formula; symmetry; case; method; remark; result; observed
AgF₂ (silver(II) fluoride); P2₁/c, no. 14; +1% (001) biaxial strain; hybrid DFT (HSE06); -; min. optical phonon freq. at Γ (imag. as negative) -391.0 cm-1; -
MgWSe4; P2/c; -; DFT-PBEsol; -; cell volume per atom 23.1 Å³ per atom; -
bronze-phase titanium dioxide; -; uniaxial [001] strain of +0.5%; DFT-PBEsol; -; total (electronic + ionic) dielectric constant 31.5; unstrained TiO2 (tetragonal): static permittivity = 100 (at 1 MHz)
AlSc₂Si₂; Immm, no. 71; -; hybrid DFT (HSE06); -; electronic density of states near the Fermi level (within about 0.2 eV) 0.360 states/eV per atom; -
TaNbCuNi; P4mm; -; DFT (LDA); -; ΔEf -0.03 eV atom⁻¹; -
wolframite-type magnesium molybdate; -; at p = 4 GPa; DFT (r2SCAN); without LO-TO splitting; top zone-centre optical mode 919 cm-1; -
B₄P₃Sb; P3m1, no. 156; +1% axial strain along [11̄00] at fixed cross-section; GFN1-xTB (tight binding); -; "strain energy 1.324 meV per atom; uniaxial tensile stress (negative in compression) 3.202 GPa"; -
3C-silicon carbide; F4̄3m, no. 216; +0.5% (110) biaxial strain; HSEsol; -; computed band gap 2.13 eV; unstrained SiC (β (cubic, 3C), F-43m): band gap = 2.3 eV
SrCaBr4; Cmmm; on the lattice of SrCaCl4; ωB97X; -; computed direct band gap 10.46 eV; -
AlIn₂P₂Sb; P3m1, no. 156; -; DFT-PBEsol; without LO-TO splitting; top zone-centre optical mode 419 cm-1; -
Ni₅Zr; Cmmm, no. 65; -; AM05; -; electronic density of states near the Fermi level (within about 0.2 eV) 0.975 states/eV per atom; -
In₅PtBa; P4/mmm, no. 123; -; DFT (r2SCAN); -; cell volume per atom 26.3 Å³ per atom; -
PtIr2Cu3; P-6m2; +0.75% biaxial strain in the (0001) plane; DFT (r2SCAN); -; min. optical phonon freq. at Γ (imag. as negative) 41.62 cm-1; -
SnPb₂F₈; C2/m, no. 12; -; MS-B86bl; -; ΔEf -2.26 eV atom⁻¹; -
MgCaS₂O₈; R3̄, no. 148; -; hybrid DFT (HSE06); -; computed band gap 8.22 eV; -
chalcopyrite-type zinc silicon phosphide; -; -; PET-MAD-S 1.6 (machine-learned potential); without LO-TO splitting; top zone-centre optical mode 467 cm-1; highest zone-centre phonon = 494 cm⁻¹ (optical phonon spectroscopy)